{"compound": "halite (NaCl)", "system": "at p = 3 GPa", "method": "SCAN", "volume [Å³/atom]": 20.0, "expt.": "NaCl (Fm-3m) at ambient pressure: volume 21.99 Å³/atom (293 K, diffraction)"}
{"compound": "Y2TaNbO8", "space_group": "C2", "system": "-1.2% uniaxial strain along [100]", "method": "MACE-MPA-0 (machine-learned potential)", "volume [Å³/atom]": 12.7}
{"compound": "antiperovskite Y3InC", "system": "+1.2% isotropic strain within the (110) plane", "method": "PBEsol", "volume [Å³/atom]": 23.4}
{"compound": "ReSSe", "space_group": "P3m1", "method": "PBE+D3(BJ)", "volume [Å³/atom]": 17.9}
{"compound": "Ag3AuCu2Sn2", "space_group": "Amm2", "system": "at 10 GPa", "method": "LAK", "volume [Å³/atom]": 17.1}
{"compound": "cubic PbTiO3", "system": "at p = 4 GPa", "method": "PET-MAD-S 1.6+D3(BJ) (machine-learned potential)", "volume [Å³/atom]": 11.8, "expt.": "PbTiO3 (P4mm) at ambient pressure: volume 12.68 Å³/atom (298 K, diffraction)"}
{"compound": "RhNiAl2", "space_group": "C2/m", "method": "r2SCAN", "volume [Å³/atom]": 13.1}
{"compound": "Sr2TiHfO6", "space_group": "Fm-3m", "method": "PBEsol", "volume [Å³/atom]": 12.7}
{"compound": "GaAlNSb", "space_group": "P-6m2", "method": "PBE", "volume [Å³/atom]": 21.4}
{"compound": "Pb2STe", "space_group": "Pmm2", "method": "MACE-MPA-0 (machine-learned potential)", "volume [Å³/atom]": 32.6}
{"compound": "Y2AlSi2", "space_group": "Immm", "system": "+1.5% biaxial strain in the (001) plane", "method": "r2SCAN", "volume [Å³/atom]": 20.8, "expt.": "unstrained Y2AlSi2 (Immm): volume 20.17 Å³/atom (diffraction)"}
{"compound": "La2TiCoO6", "space_group": "Fm-3m", "method": "r2SCAN", "volume [Å³/atom]": 12.0}
{"compound": "TaWCN", "space_group": "No. 8", "method": "PBE", "volume [Å³/atom]": 10.8}
{"compound": "Sc3GaAs4", "space_group": "P3m1", "method": "PBEsol", "volume [Å³/atom]": 24.3}
{"compound": "ZrSiC2", "space_group": "P63mc", "method": "PBE", "volume [Å³/atom]": 13.5}
{"compound": "TaPbS2", "space_group": "No. 194", "system": "-2.4% isotropic strain within the (0001) plane", "method": "PET-MAD-S 1.6 (machine-learned potential)", "volume [Å³/atom]": 21.1}